Relaxed structures from a DFT study of Ag on Sr's site in SrTiO3 (Pm-3m)

They can include metastable forms and reference structures, such as a clean host or a free molecule. Learned potentials proposed many of the starting structures, and made any amorphous part.

A periodic cell (AgO36Sr11Ti12, charge -1), relaxed in r2SCAN with forces of up to 0.11 eV/Å left:
60
Lattice="3.9067 7.8133 3.9067 3.9067 3.9067 -7.8133 -3.9067 7.8133 -3.9067" pbc="T T T"
O 1.834 11.723 -9.862
O 2.006 9.879 -7.812
Sr 0.012 11.721 -7.836
O 1.905 13.566 -7.81
O 5.701 11.716 -5.991
Ti 1.975 5.844 -5.886
O 3.903 6.027 -5.87
O 1.819 7.823 -5.949
Ti -1.948 9.751 -5.855
Ti 1.968 9.761 -5.88
O 0 9.906 -5.916
Ti 1.972 13.674 -5.871
O 3.91 13.797 -5.917
O 1.827 15.624 -5.945
O -1.796 7.815 -5.798
O 3.907 9.639 -5.808
O 0.001 13.547 -5.812
O 3.904 17.423 -5.774
O 2.031 3.911 -5.72
O 2.084 11.721 -5.745
O 1.998 5.974 -3.899
Ag -3.876 7.841 -3.93
Sr 0.004 7.811 -3.917
Sr 3.915 7.819 -3.909
O 1.897 9.66 -3.901
O 5.886 9.834 -3.903
O -1.858 9.909 -3.908
Sr 0.017 11.729 -3.915
Sr 3.938 11.725 -3.902
O 5.77 13.617 -3.9
O 2.012 13.767 -3.904
Sr 3.916 15.619 -3.914
O 1.901 17.489 -3.904
O 1.825 3.911 -2.057
O 1.843 11.716 -2.056
Ti -1.961 5.894 -1.989
Ti 1.962 5.853 -1.959
O -0.005 5.985 -1.993
Ti -1.955 9.786 -1.98
Ti 1.967 9.766 -1.96
Ti 5.894 9.781 -1.968
O 3.906 9.876 -2.003
O 0.007 13.754 -2.033
O 0.001 9.644 -1.893
O 3.908 13.557 -1.899
Ti 1.958 13.685 -1.948
O -1.829 3.904 -1.844
O 2.071 7.813 -1.835
O -1.831 11.714 -1.844
Sr 0.017 3.908 -0.003
O 1.905 5.75 0.006
Sr -0.002 7.82 -0.018
Sr 3.927 7.822 0.008
O 2.009 9.872 0.008
Sr 0.011 11.74 -0.007
Sr 3.914 11.718 -0.012
O 1.946 13.53 0.001
Ti 1.979 5.9 1.961
O 3.911 9.661 1.994
Ti 1.984 9.779 1.959

A periodic cell (AgO36Sr11Ti12, charge +1), relaxed in r2SCAN with forces of up to 0.18 eV/Å left:
60
Lattice="3.9067 7.8133 3.9067 3.9067 3.9067 -7.8133 -3.9067 7.8133 -3.9067" pbc="T T T"
O 0.744 12.386 -10.014
O 1.999 10.001 -7.88
O 1.98 13.511 -7.85
Sr 3.947 15.652 -7.759
Sr -0.036 11.708 -7.723
O 1.984 7.777 -5.993
O 1.882 15.6 -5.963
Ti 1.852 5.827 -5.856
O 3.957 5.886 -5.896
O 3.939 9.668 -5.862
O 0.043 9.813 -5.924
Ti 1.977 9.791 -5.853
O 3.941 13.783 -5.896
O -1.817 7.809 -5.829
Ti -1.947 9.751 -5.804
Ti 5.861 9.784 -5.833
O 0.021 13.565 -5.847
Ti 5.904 13.573 -5.801
Ti 2.002 13.694 -5.847
O 3.942 17.434 -5.81
O 1.978 3.903 -5.723
O 2.084 11.701 -5.748
Sr 0.076 7.819 -3.97
O 1.992 5.982 -3.92
Sr 3.916 7.843 -3.857
O 1.947 9.662 -3.918
O 5.861 9.812 -3.916
O -1.79 9.945 -3.926
Sr 3.906 11.704 -3.875
Sr 0.074 11.768 -3.942
O 5.781 13.582 -3.907
O 2.011 13.737 -3.906
Sr 3.89 15.613 -3.882
O 1.945 17.486 -3.927
O 1.841 3.925 -2.069
O -0.042 6.116 -1.995
O 3.913 9.839 -1.98
O 1.842 11.703 -2.01
O 0.01 13.728 -2.032
Ti -1.917 5.681 -1.926
Ti 1.976 5.882 -1.94
O -0.003 9.479 -1.938
Ti 2.033 9.763 -1.914
Ti 5.947 9.809 -1.933
Ti -1.786 9.887 -1.928
O 3.902 13.596 -1.908
Ti 1.903 13.696 -1.906
O -1.77 3.903 -1.822
O 2.126 7.807 -1.843
O -1.815 11.718 -1.832
Sr 0.076 3.853 0.024
O 1.923 5.737 -0.006
Sr 3.972 7.821 0.005
O 1.982 9.868 0.009
Sr 3.944 11.672 0.003
O 1.956 13.625 0.033
Sr 0.066 7.802 0.052
O 1.863 7.801 1.829
O 3.926 9.698 1.964
Ag 3.81 7.641 3.681

A periodic cell (AgO36Sr11Ti12, atomic moments summing to 0.9 μB), relaxed in r2SCAN with forces of up to 0.20 eV/Å left:
60
Lattice="3.9067 7.8133 3.9067 3.9067 3.9067 -7.8133 -3.9067 7.8133 -3.9067" pbc="T T T"
O 1.649 11.735 -9.922
Ti 1.991 9.727 -9.715
Sr 0.016 7.817 -7.812
O 1.961 9.856 -7.834
Sr 0.008 11.727 -7.839
O 1.93 13.605 -7.842
Ti 2.026 5.864 -5.877
O 3.892 6.112 -5.853
O -1.723 7.827 -5.877
O 1.75 7.833 -5.891
O 3.9 9.586 -5.873
Ti -1.931 9.742 -5.85
O -0.006 9.971 -5.911
O 5.612 11.737 -5.89
O -0.02 13.494 -5.887
Ti 1.992 13.692 -5.893
O 3.879 13.864 -5.879
O 1.749 15.611 -5.878
O 2.095 3.914 -5.849
Ti 1.964 9.777 -5.829
Ti 5.87 9.796 -5.822
O 2.124 11.723 -5.821
O 3.879 17.358 -5.821
Sr 0.04 3.886 -3.903
O 1.931 5.894 -3.921
Ag -3.532 7.48 -3.92
Sr 0.036 7.809 -3.901
Sr 3.908 7.828 -3.882
O 1.917 9.749 -3.911
O 5.79 9.734 -3.901
O -1.886 9.856 -3.925
Sr 0.021 11.715 -3.944
Sr 3.953 11.721 -3.9
O 1.896 13.689 -3.903
O 5.777 13.723 -3.911
O 1.749 3.926 -1.977
Ti -1.926 9.801 -1.985
Ti 5.909 9.795 -1.96
O 3.869 9.957 -1.971
O 1.717 11.738 -1.968
Ti 2.014 13.66 -2.01
O -1.769 3.931 -1.942
Ti 1.993 5.851 -1.949
O -0.028 6.076 -1.948
O 2.112 7.822 -1.933
O -0.032 9.555 -1.927
Ti 1.981 9.766 -1.916
O -1.744 11.737 -1.943
O 3.875 13.478 -1.947
O -0.011 13.978 -1.845
Sr 0.039 3.892 0.005
O 1.994 5.851 0.015
Sr 0.03 7.822 0.024
Sr 3.934 7.829 0.008
O 1.958 9.797 0.008
O 5.806 9.769 -0.009
Sr 0.028 11.722 0.009
O 1.938 13.657 -0.004
O 3.897 9.594 1.985
Ti 2.015 9.719 2.007

A periodic cell (AgO36Sr11Ti12, charge +2, atomic moments summing to 0.9 μB), relaxed in r2SCAN with forces of up to 0.27 eV/Å left:
60
Lattice="3.9067 7.8133 3.9067 3.9067 3.9067 -7.8133 -3.9067 7.8133 -3.9067" pbc="T T T"
O 0.688 12.381 -10.091
O 2.009 9.967 -7.87
O 1.92 13.514 -7.87
Sr -0.06 11.687 -7.753
O 3.947 5.879 -5.98
Ti 1.843 5.821 -5.881
O -1.747 7.828 -5.866
O 1.958 7.772 -5.946
Ti 1.957 9.79 -5.858
Ti 5.825 9.794 -5.859
O 0.052 9.852 -5.938
O 5.68 11.709 -5.91
O 0.015 13.539 -5.85
Ti 1.993 13.678 -5.932
O 3.914 13.811 -5.922
O 1.85 15.593 -5.925
O 1.989 3.901 -5.762
O 3.943 9.615 -5.845
Ti -1.946 9.703 -5.844
O 2.115 11.702 -5.777
Ti 5.894 13.564 -5.809
O 3.928 17.425 -5.765
Sr 0.083 7.803 -3.975
Sr 0.078 11.735 -3.997
O 2.02 5.94 -3.92
Sr 3.905 7.835 -3.871
O 1.929 9.719 -3.906
O 5.882 9.783 -3.898
O -1.761 9.907 -3.915
Sr 3.915 11.681 -3.9
O 5.715 13.637 -3.905
O 1.969 13.689 -3.871
Sr 3.875 15.602 -3.907
O -2.029 6.017 -3.819
O 1.81 3.93 -2.019
Ti 1.982 5.844 -1.974
O -0.03 6.096 -1.996
Ti 5.938 9.803 -1.97
Ti -1.769 9.904 -1.99
O 3.894 9.876 -1.995
Ti 1.956 13.652 -1.994
O -1.751 3.901 -1.902
Ti -1.905 5.681 -1.913
O 2.124 7.814 -1.886
O -0.009 9.464 -1.906
Ti 2.03 9.728 -1.921
O -1.734 11.726 -1.869
O 1.759 11.746 -1.916
O 0.012 13.937 -1.896
O 3.885 13.547 -1.848
Ag 0.156 15.344 -0.228
Sr 0.066 3.865 -0.011
O 1.98 5.787 0.025
Sr 0.061 7.789 0.04
Sr 3.964 7.805 -0.034
O 5.802 9.727 0.003
O 2.018 9.799 0.025
Sr 3.954 11.642 -0.007
Sr 0.052 11.75 0.049
O 3.921 9.592 2.071

A periodic cell (AgO36Sr11Ti12, charge +2, atomic moments summing to 0.9 μB), relaxed in r2SCAN:
60
Lattice="3.9067 7.8133 3.9067 3.9067 3.9067 -7.8133 -3.9067 7.8133 -3.9067" pbc="T T T"
Ti 1.948 13.649 -9.72
O 2.294 5.729 -7.809
Sr 0.015 7.839 -7.842
O -1.824 9.727 -7.773
O 1.863 9.754 -7.792
Sr 0.029 11.719 -7.84
O 2.125 13.7 -7.804
Sr 3.889 15.659 -7.829
O 0.007 5.99 -5.991
O 5.743 7.792 -5.953
O 3.946 9.928 -5.951
Ti 5.752 13.736 -5.954
O 2.076 7.795 -5.893
Ti -1.833 9.835 -5.928
Ti 2.028 9.775 -5.897
O 1.832 11.714 -5.863
O 3.913 17.617 -5.913
Ti 2.026 5.843 -5.808
Ti 1.914 13.689 -5.848
O 2.068 15.603 -5.832
O 5.749 15.583 -5.809
O -0.016 9.608 -5.7
O 3.94 13.499 -5.681
O 3.914 5.796 -5.595
O -1.807 5.788 -3.895
O 1.83 5.831 -3.885
Sr -0.027 7.788 -3.906
Sr 3.918 7.811 -3.904
O -2.3 9.614 -3.909
O 5.75 9.67 -3.904
O 2.08 9.761 -3.914
Sr 0.064 11.745 -3.916
Sr 3.965 11.689 -3.89
O 1.867 13.711 -3.882
O -0.038 9.857 -2.152
Ti -1.996 5.925 -2.011
O 3.913 5.954 -2.049
O 1.848 7.81 -1.981
Ti 1.979 9.752 -2.026
Ti 5.9 9.798 -2.033
O 2.078 3.885 -1.859
Ti 1.915 5.892 -1.948
O -1.828 7.796 -1.88
O 2.076 11.701 -1.946
O 5.731 11.699 -1.893
O 0.014 13.426 -1.907
Ti 1.952 13.621 -1.949
O 0.007 5.75 -1.849
O 3.901 9.659 -1.842
O 1.625 15.627 -1.828
Sr 3.923 7.822 -0.056
Sr 3.916 11.759 -0.07
Sr -0.007 3.945 -0.017
O 2.047 5.951 0.019
Sr -0.027 7.79 -0.036
O 1.785 9.713 0.008
O 3.906 9.946 1.759
Ti 2.028 5.792 1.943
O 2.302 7.813 2.092
Ag 3.907 8.404 3.308

A periodic cell (AgO36Sr11Ti12, atomic moments summing to 0.9 μB), relaxed in r2SCAN with forces of up to 0.25 eV/Å left:
60
Lattice="3.9067 7.8133 3.9067 3.9067 3.9067 -7.8133 -3.9067 7.8133 -3.9067" pbc="T T T"
O -0.001 9.919 -9.786
O 1.896 5.969 -7.836
Sr 0.029 7.832 -7.84
O 1.939 9.678 -7.823
Sr 0.033 11.741 -7.842
O 1.898 13.78 -7.834
O 3.904 5.632 -5.976
O 5.688 7.799 -5.977
O 1.811 11.727 -5.958
Ti 1.93 5.868 -5.87
O -0.003 6.029 -5.863
Ti -1.925 9.79 -5.932
Ti 1.996 9.785 -5.855
O 3.902 9.913 -5.881
O 3.888 13.544 -5.9
O 5.714 15.633 -5.948
O 2.126 7.799 -5.791
O -0.013 9.613 -5.846
Ti 1.985 13.704 -5.827
O 2.092 15.639 -5.802
O 1.978 2.025 -3.924
Sr 0.008 3.928 -3.916
O 2.013 5.773 -3.937
O -1.921 5.915 -3.916
Sr 0.015 7.833 -3.911
Sr 3.915 7.845 -3.877
O -1.991 9.646 -3.924
O 5.816 9.65 -3.929
O 1.962 9.851 -3.926
Sr 3.929 11.745 -3.922
Sr 0.062 11.755 -3.922
O 1.967 13.626 -3.913
Ag -3.651 8.131 -3.847
O 1.806 7.819 -2.052
O -0.007 2.14 -2.011
O 0.008 5.711 -1.981
Ti -1.928 5.901 -1.952
O 3.901 9.628 -1.955
Ti 5.924 9.82 -2.009
O -0.014 9.937 -1.997
O 5.658 11.721 -2.019
O -0.006 13.483 -1.992
O 1.771 15.632 -2.014
O 2.108 3.894 -1.868
Ti 1.982 5.883 -1.937
O 3.904 6.008 -1.944
Ti -1.892 9.811 -1.902
Ti 2.01 9.792 -1.939
O 2.1 11.735 -1.903
Ti 1.943 13.702 -1.914
O -1.75 7.812 -1.842
Sr 0.01 3.932 -0.009
O 1.953 5.951 -0.015
Sr 0.047 7.825 0.022
Sr 3.928 7.842 0.001
O 1.932 9.695 -0.025
Sr 0.038 11.756 0.017
Ti 2.008 5.91 1.976
O 2.08 7.816 2.002
Ti 1.999 9.792 1.978

A periodic cell (AgO36Sr11Ti12, charge -1), relaxed in r2SCAN:
60
Lattice="3.9067 7.8133 3.9067 3.9067 3.9067 -7.8133 -3.9067 7.8133 -3.9067" pbc="T T T"
O 0.002 9.741 -9.731
O 1.968 9.758 -7.819
Sr -0.007 11.719 -7.833
O 1.953 13.693 -7.818
O 0.002 5.863 -5.857
Ti 1.96 5.853 -5.882
O 1.945 7.814 -5.852
Ti -1.967 9.747 -5.856
O 0.004 9.778 -5.876
Ti 1.954 9.769 -5.877
O 3.907 9.758 -5.862
O 1.962 11.721 -5.876
O 0.003 13.677 -5.859
Ti 1.958 13.688 -5.867
O 3.909 13.683 -5.875
O 3.907 5.895 -5.839
O 1.952 15.628 -5.847
O 1.949 1.961 -3.91
O -1.923 5.837 -3.912
O 1.958 5.867 -3.91
Sr -0.014 7.809 -3.916
Sr 3.902 7.815 -3.91
O 5.833 9.728 -3.908
O -1.907 9.8 -3.914
O 1.952 9.774 -3.909
Sr 0.002 11.719 -3.915
Sr 3.922 11.726 -3.913
O 1.967 13.658 -3.912
O 5.818 13.715 -3.908
Sr 3.907 15.628 -3.917
O 0.004 1.989 -1.982
O -1.95 3.913 -1.958
O 1.964 3.91 -1.963
Ti -1.974 5.863 -1.979
O 0.003 5.857 -1.959
Ti 1.944 5.852 -1.959
O 1.951 7.818 -1.953
Ti -1.973 9.746 -1.975
Ti 1.948 9.771 -1.959
O 3.909 9.757 -1.954
Ti 5.87 9.792 -1.967
O 1.971 11.724 -1.956
O 0.004 13.641 -1.997
O 1.994 15.629 -1.999
O -1.906 7.819 -1.912
O 0.005 9.786 -1.946
O 5.826 11.722 -1.924
Ti 1.944 13.686 -1.947
Sr 0.002 3.892 -0.006
O 1.948 5.858 -0.006
Sr 0 7.811 -0.006
Sr 3.91 7.815 0.008
O 1.959 9.774 0
Sr -0.004 11.729 -0.008
Sr 3.903 11.72 -0.004
O 1.956 3.91 1.943
O 1.917 7.815 1.917
Ti 1.969 5.861 1.965
Ti 1.969 9.747 1.959
Ag 3.899 7.817 3.898

A periodic cell (AgO36Sr11Ti12, charge +1), relaxed in r2SCAN with forces of up to 0.20 eV/Å left:
60
Lattice="3.9067 7.8133 3.9067 3.9067 3.9067 -7.8133 -3.9067 7.8133 -3.9067" pbc="T T T"
O 0.008 9.839 -9.843
Ti 1.941 13.646 -9.726
O 2.322 5.719 -7.794
Sr 0.014 7.838 -7.844
O -1.793 9.711 -7.795
O 1.845 9.764 -7.788
Sr 0.024 11.706 -7.817
Sr 3.889 11.702 -7.829
O 2.142 13.695 -7.802
Sr 3.901 15.641 -7.814
O 0.002 6.006 -5.997
Ti -1.937 9.846 -5.951
O 3.935 9.926 -5.951
O 2.075 7.788 -5.897
O 5.72 7.785 -5.947
Ti 1.996 9.768 -5.894
O 1.828 11.713 -5.854
Ti 2.022 5.842 -5.81
Ti 1.956 13.689 -5.848
O 2.095 15.603 -5.844
O 5.708 15.603 -5.785
O -0.048 9.608 -5.701
O 3.973 13.492 -5.683
O 3.909 5.784 -5.56
O -1.803 5.78 -3.891
O 1.818 5.838 -3.881
Sr -0.04 7.802 -3.917
Sr 3.91 7.81 -3.902
O -2.324 9.613 -3.898
O 5.738 9.666 -3.905
O 2.077 9.753 -3.916
Sr 0.058 11.739 -3.93
Sr 3.974 11.701 -3.91
O 1.866 13.717 -3.88
O -0.042 9.873 -2.161
O 3.929 5.969 -2.058
Ti -1.995 5.918 -2.006
O 1.834 7.814 -1.975
Ti 1.973 9.755 -2.021
Ti 5.907 9.797 -2.028
O 2.094 11.699 -1.96
Ti 1.95 13.623 -1.952
O 2.111 3.902 -1.855
Ti 1.926 5.893 -1.95
O -1.808 7.797 -1.877
O 5.715 11.697 -1.895
O 0.01 13.387 -1.906
O 0.01 5.74 -1.834
O 3.902 9.641 -1.842
O 1.604 15.61 -1.813
Sr 3.917 11.767 -0.076
Sr -0.01 3.942 -0.026
O 2.053 5.954 0.021
Sr 3.932 7.826 -0.049
O 1.761 9.718 -0.008
O 3.905 10.039 1.656
Ti 2.025 5.794 1.944
Ti 1.953 9.848 1.851
O 2.322 7.797 2.096
Ag 3.907 8.325 3.386

A periodic cell (AgO36Sr11Ti12, charge +1, atomic moments summing to 1.8 μB), relaxed in r2SCAN with forces of up to 0.34 eV/Å left:
60
Lattice="3.9067 7.8133 3.9067 3.9067 3.9067 -7.8133 -3.9067 7.8133 -3.9067" pbc="T T T"
Ti 1.955 13.657 -9.753
O 2.159 5.792 -7.8
Sr 0.014 7.835 -7.843
O -1.844 9.74 -7.778
O 1.856 9.753 -7.796
Sr 0.024 11.72 -7.846
O 2.101 13.691 -7.805
O 0.006 5.977 -5.984
O 3.933 9.908 -5.959
O 2.069 7.802 -5.87
O 5.751 7.797 -5.908
Ti -1.839 9.812 -5.913
Ti 2.02 9.773 -5.899
O 1.835 11.714 -5.862
Ti 1.912 13.687 -5.866
Ti 5.757 13.723 -5.93
O 3.915 17.628 -5.924
Ti 2.004 5.844 -5.84
O 2.071 15.607 -5.833
O 5.771 15.59 -5.822
O 3.911 5.787 -5.656
O -0.001 9.633 -5.719
O 3.921 13.525 -5.714
O -1.809 5.8 -3.894
O 1.834 5.838 -3.887
Sr -0.015 7.797 -3.917
Sr 3.909 7.805 -3.91
O -2.172 9.671 -3.899
O 5.74 9.686 -3.902
O 2.082 9.764 -3.909
Sr 0.048 11.74 -3.916
Sr 3.952 11.706 -3.902
O 1.867 13.684 -3.892
O 3.908 5.954 -2.054
O -0.015 9.868 -2.11
Ti -1.989 5.915 -2.006
Ti 1.918 5.887 -1.96
O 1.838 7.812 -1.962
Ti 1.979 9.763 -2.013
Ti 5.895 9.791 -2.024
Ti 1.963 13.643 -1.955
O 2.059 3.886 -1.895
O -1.816 7.797 -1.888
O 2.078 11.701 -1.943
O 5.731 11.699 -1.896
O 0.012 13.475 -1.897
O 1.759 15.615 -1.89
O 0.005 5.744 -1.841
O 3.909 9.65 -1.837
Sr 3.913 11.75 -0.053
Sr 0 3.934 -0.005
O 2.056 5.91 0.01
Sr -0.016 7.803 -0.03
Sr 3.926 7.808 -0.046
O 1.829 9.729 0.014
Sr -0.008 11.741 -0.021
O 3.908 9.866 1.845
Ti 2.016 5.824 1.942
O 2.181 7.805 2.042
Ag 3.908 8.308 3.402

A periodic cell (AgO36Sr11Ti12, atomic moments summing to 0.9 μB), relaxed in r2SCAN with forces of up to 0.22 eV/Å left:
60
Lattice="3.9067 7.8133 3.9067 3.9067 3.9067 -7.8133 -3.9067 7.8133 -3.9067" pbc="T T T"
O 0.008 9.856 -9.856
Ti 1.946 13.66 -9.767
O 2.187 5.79 -7.794
Sr 0.016 7.828 -7.84
O -1.8 9.731 -7.796
O 1.839 9.762 -7.796
Sr 0.015 11.71 -7.824
O 2.121 13.686 -7.804
O 0.002 5.993 -5.992
O 3.92 9.906 -5.966
Ti 2.005 5.841 -5.854
O 2.075 7.799 -5.872
O 5.727 7.795 -5.902
Ti -1.94 9.805 -5.918
Ti 1.984 9.767 -5.892
O 1.827 11.715 -5.857
Ti 1.957 13.686 -5.869
O 2.096 15.611 -5.844
O 5.718 15.606 -5.809
O -0.022 9.625 -5.715
O 3.943 13.514 -5.708
O 3.908 5.775 -5.62
O -1.799 5.792 -3.894
O 1.819 5.848 -3.888
Sr -0.026 7.806 -3.927
Sr 3.91 7.81 -3.916
O -2.191 9.685 -3.894
O 5.727 9.692 -3.902
O 2.084 9.759 -3.908
Sr 0.034 11.736 -3.931
Sr 3.956 11.711 -3.917
O 1.857 13.69 -3.893
O 3.921 5.979 -2.065
O -0.016 9.886 -2.122
Ti -1.986 5.908 -2.003
Ti 1.931 5.88 -1.966
O 1.826 7.812 -1.962
Ti 1.974 9.766 -2
Ti 5.9 9.791 -2.015
O 2.099 11.702 -1.954
Ti 1.959 13.655 -1.959
O 2.105 3.899 -1.899
O -1.792 7.799 -1.891
O 5.71 11.701 -1.898
O 0.008 13.436 -1.895
O 1.734 15.607 -1.883
O 0.008 5.729 -1.83
O 3.909 9.632 -1.832
Sr 0 3.92 -0.021
O 2.065 5.906 0.01
Sr 0 7.808 -0.012
Sr 3.928 7.822 -0.025
O 1.791 9.738 0.002
Sr 0.002 11.727 -0.008
Sr 3.915 11.745 -0.046
O 3.909 9.977 1.729
Ti 2.01 5.837 1.944
Ti 1.956 9.816 1.892
O 2.195 7.796 2.029
Ag 3.91 8.182 3.529

A periodic cell (AgO78Sr25Ti26, charge -1), relaxed in r2SCAN:
130
Lattice="11.72 3.9067 0 0 11.72 -3.9067 3.9067 0 11.72" pbc="T T T"
Ti 1.931 9.779 -1.971
Ti 5.852 9.77 -1.953
Ti 9.766 9.771 -1.957
O 3.906 9.856 -1.973
O 11.718 9.859 -1.978
O 1.888 11.722 -2.001
O 9.67 11.719 -2.014
Ti 9.78 13.691 -1.978
O 7.809 13.758 -1.978
O 2.045 7.815 -1.88
O 7.809 9.677 -1.934
O 5.944 11.721 -1.886
O 11.717 13.552 -1.897
O 2.012 2.059 -0.002
Sr 3.915 3.91 -0.001
Sr 7.832 3.908 -0.004
O 1.925 5.787 -0.002
O 9.708 5.835 0.001
O 5.881 5.93 -0.002
Sr 3.907 7.823 -0.004
Sr 7.816 7.815 -0.005
Sr 11.723 7.797 -0.004
O 5.837 9.701 0
O 1.981 9.836 -0.001
O 9.786 9.828 0.001
Sr 3.9 11.721 -0.003
Sr 7.82 11.726 -0.008
Sr 11.715 11.714 -0.004
O 9.736 13.605 0
Ti 1.939 1.936 1.937
O 5.774 3.91 1.884
Ti 9.787 5.845 1.931
Ti 1.958 5.854 1.95
Ti 5.873 5.866 1.947
O 3.904 5.952 1.926
O 1.861 7.813 1.882
O 9.671 7.817 1.895
Ti 1.953 9.77 1.95
O 7.813 9.861 1.929
O 5.768 11.72 1.886
Ti 9.766 13.67 1.937
O 11.718 13.766 1.922
O 3.905 1.869 1.982
Ti 5.861 1.956 1.952
O 2.04 3.91 2.026
O 7.808 5.78 1.979
O 11.716 5.984 1.969
O 5.944 7.816 2.016
O 3.905 9.677 1.978
O 11.718 9.679 1.974
Ti 5.863 9.773 1.961
Ti 9.77 9.757 1.953
O 2.044 11.719 2.025
O 9.858 11.721 2.021
O 7.813 13.582 1.977
O 9.81 3.909 2.053
O 1.934 1.885 3.908
O 5.883 2.023 3.907
Sr 3.904 3.905 3.898
Sr 7.81 3.907 3.9
Sr 11.723 3.906 3.886
O 5.832 5.792 3.904
O 1.974 5.93 3.905
O 9.781 5.935 3.909
Sr 3.906 7.821 3.904
Sr 7.81 7.817 3.904
Sr 11.719 7.817 3.904
O 9.745 9.702 3.908
O 5.887 9.83 3.903
Sr 3.908 11.727 3.923
Sr 7.811 11.723 3.904
Sr 11.724 11.727 3.911
O 13.641 13.6 3.906
O 9.792 13.742 3.905
O 3.906 2.044 5.839
O 9.675 3.908 5.792
O 7.811 5.949 5.838
Ti 9.761 5.859 5.844
O 5.775 7.81 5.785
O 13.582 7.814 5.792
O 3.906 9.819 5.802
O 11.718 9.855 5.838
O 9.673 11.72 5.793
Ti 5.858 1.96 5.867
O 5.947 3.908 5.925
O 3.904 5.771 5.88
O 11.717 5.768 5.876
Ti 5.854 5.875 5.854
Ti 13.672 5.866 5.856
O 9.858 7.814 5.932
O 7.815 9.67 5.876
Ti 5.841 9.789 5.877
Ti 9.754 9.767 5.86
Ti 13.668 9.783 5.859
O 5.984 11.718 5.886
O 13.756 11.719 5.923
O 11.717 13.583 5.884
Ti 9.767 13.677 5.854
Ti 13.686 13.7 5.865
O 5.84 1.891 7.81
Sr 3.906 3.911 7.815
Sr 7.807 3.906 7.813
Sr 11.716 3.91 7.799
O 9.742 5.791 7.813
O 5.879 5.933 7.811
O 13.691 5.931 7.812
Sr 3.902 7.836 7.811
Sr 7.811 7.812 7.81
Sr 11.728 7.812 7.817
O 5.876 9.661 7.81
O 13.65 9.705 7.811
O 9.783 9.839 7.813
Sr 7.795 11.725 7.818
Sr 11.718 11.728 7.808
O 9.737 13.605 7.813
O 13.667 13.708 7.813
O 7.814 2.049 9.736
O 5.774 3.909 9.691
O 13.552 3.908 9.667
O 11.717 5.955 9.742
O 9.675 7.815 9.696
O 3.907 1.897 9.761
Ti 5.85 1.944 9.786
O 9.856 3.908 9.835
O 7.812 5.772 9.789
Ti 13.694 5.85 9.777
Ti 5.863 5.863 9.764
Ti 9.778 5.862 9.759
O 13.757 7.817 9.826
Ag 15.624 3.906 11.717

A periodic cell (AgO78Sr25Ti26, charge +1), relaxed in r2SCAN:
130
Lattice="11.72 3.9067 0 0 11.72 -3.9067 3.9067 0 11.72" pbc="T T T"
O 1.852 7.803 -1.952
Ti 1.914 9.82 -1.997
Ti 5.839 9.779 -1.961
Ti 9.756 9.839 -1.965
O 7.81 9.89 -2.025
Ti 9.801 13.729 -1.998
O 11.72 13.703 -1.969
O 0.004 5.735 -1.9
O 3.913 9.653 -1.882
O 2.07 11.71 -1.859
O 5.747 11.728 -1.941
O 9.864 11.715 -1.938
O 7.794 13.589 -1.848
O 1.58 1.818 0.008
Sr 7.878 3.893 0.011
Sr 3.954 3.961 0.005
O 10.139 5.742 0.005
O 2.039 5.906 -0.001
O 5.755 5.902 -0.008
Sr 3.902 7.842 -0.002
Sr 7.783 7.869 -0.001
Sr 11.725 7.874 -0.023
O 1.894 9.72 0.021
O 5.921 9.755 0.001
O 9.704 9.785 -0.008
Sr 3.912 11.696 0
Sr 7.822 11.733 -0.022
Sr 11.721 11.741 -0.003
O 9.849 13.651 0.007
O 3.864 2.035 1.742
O 7.845 5.931 1.755
Ti 5.866 1.954 1.913
O 1.888 3.894 1.866
O 5.924 3.917 1.939
Ti 1.973 5.863 1.934
Ti 5.906 5.87 1.929
O 9.828 7.797 1.877
Ti 1.951 9.771 1.936
O 3.91 9.841 1.911
Ti 9.775 9.772 1.931
O 11.722 9.838 1.884
O 5.927 11.737 1.919
Ti 9.755 13.682 1.913
Ti 1.931 1.946 1.983
O 9.656 3.9 2.024
O 3.917 5.804 2.032
Ti 9.826 5.851 2.002
O 2.022 7.822 2.023
O 5.81 7.831 1.994
O 7.815 9.711 2.008
Ti 5.867 9.783 1.955
O 9.693 11.724 1.971
O 11.714 13.613 2.042
O 11.725 5.831 2.259
O 2.147 2.012 3.909
O 5.692 1.976 3.896
Sr 3.922 3.94 3.876
Sr 7.814 3.905 3.894
Sr 11.721 3.872 3.898
O 5.997 5.855 3.895
O 9.589 5.9 3.905
Sr 3.917 7.811 3.871
Sr 7.822 7.841 3.889
Sr 11.711 7.854 3.898
O 9.814 9.737 3.893
O 13.604 9.704 3.897
O 5.813 9.854 3.929
Sr 3.905 11.728 3.865
Sr 7.855 11.728 3.857
Sr 11.715 11.726 3.876
O 9.641 13.704 3.911
O 13.732 13.777 3.933
O 7.8 2.041 5.73
O 11.717 5.968 5.694
Ti 5.849 1.962 5.806
O 9.85 3.922 5.838
O 13.599 3.928 5.806
Ti 5.882 5.87 5.841
Ti 13.679 5.868 5.821
O 3.914 5.99 5.768
O 6.032 7.82 5.834
Ti 13.655 9.769 5.835
O 7.785 9.987 5.795
O 9.919 11.745 5.822
O 13.504 11.717 5.81
Ti 9.792 13.697 5.846
O 11.735 13.877 5.776
O 5.773 3.915 5.864
Ti 9.768 5.88 5.853
O 9.633 7.838 5.876
O 13.76 7.817 5.903
O 3.905 9.474 5.882
Ti 5.821 9.733 5.878
O 11.708 9.664 5.913
Ti 9.743 9.801 5.85
Ti 13.716 13.629 5.863
O 3.906 1.895 6.027
O 7.822 5.763 5.985
O 5.486 11.72 5.99
Sr 3.911 4.016 7.726
O 6.042 1.911 7.819
Sr 7.84 3.939 7.787
Sr 11.688 3.891 7.758
O 13.478 5.793 7.814
O 5.782 5.86 7.811
O 9.923 5.859 7.811
Sr 3.904 7.832 7.83
Sr 7.824 7.831 7.817
Sr 11.693 7.862 7.775
O 5.964 9.705 7.825
O 9.692 9.797 7.803
O 13.741 9.784 7.805
Sr 7.764 11.716 7.829
Sr 11.705 11.72 7.811
O 13.55 13.595 7.823
O 9.881 13.673 7.803
O 3.902 2.261 9.447
Ti 5.88 2.055 9.67
O 7.834 5.988 9.661
Ti 13.668 5.963 9.667
O 9.918 7.812 9.739
O 6.036 3.904 9.836
O 9.615 3.914 9.769
Ti 5.865 5.93 9.754
Ti 9.778 5.872 9.765
O 13.493 7.807 9.806
O 7.764 1.784 9.931
O 14.042 3.902 9.908
O 11.771 5.681 9.938
Ag 3.902 0.547 11.178
